BaAgCuSi (R3m) by PET-MAD-S 1.6 (machine-learned potential) -> Hill shear modulus 24.52 GPa, E_Hill 63.78 GPa, elastic constant C11 101.9 GPa, elastic constant C12 39.06 GPa, elastic constant C13 31.44 GPa, elastic constant C33 77.49 GPa
Na2InGaSe4 (I-4), under an applied pressure of 1 GPa by PBE0-1/3 -> calculated smallest valence-to-conduction band gap at the same k-point 3.866 eV
Tl3VO4 (Imm2), under uniaxial strain of +1.5% in the [100] direction by MN12-SX -> calculated smallest valence-to-conduction band gap at the same k-point 3.770 eV
CsRb2At3 (P-3m1), -0.5% biaxial strain in the (0001) plane by DSH -> calculated bandgap 5.49 eV
LaAuGa2 (R-3m), +1.5% biaxial strain in the (0001) plane by r2SCAN+SOC -> electronic density of states near the Fermi level (within about 0.2 eV) 0.414 states/eV per atom, average v_F 5.920 10⁵ m/s, E_strain 4.947 meV per atom, mean in-plane stress σ_∥ (positive = tensile) 2.386 GPa
Cu2CdSiS4 (Pmn21), at 7.5 GPa by AM05 -> calculated smallest valence-to-conduction band gap at the same k-point 1.628 eV; vs experiment: Cu2CdSiS4 (Pmn21) at ambient pressure: optical gap 2.52 eV (at an unstated temperature, by diffuse reflectance spectroscopy)
Sc4La3BiO12 (P1), (001) biaxial strain, ε = -1% by r2SCAN+D3(BJ)-ATM -> calculated bandgap 3.85 eV
Ti6Se5O (P-62m) by HSE -> cell volume per atom 15.6 Å³/atom
Rb2SrCdCl6 (Fm-3m) by r²SCAN (remark: without LO-TO splitting) -> highest-frequency Γ mode without LO–TO splitting 292 cm^-1
GaBPSb (I212121) by HSE -> enthalpy of formation -0.03 eV/atom
Tl2SBr3Cl3 (Fmm2) by optPBE-vdW (remark: doubtful: the cell and its end members may not have kept one structure) -> enthalpy of mixing ΔH_mix from the Fm-3m end members Tl2SCl6 and Tl2SBr6 3.237 meV per atom
RbKF2 (R-3m) by GGA-PBEsol -> static dielectric constant ε_0 6.5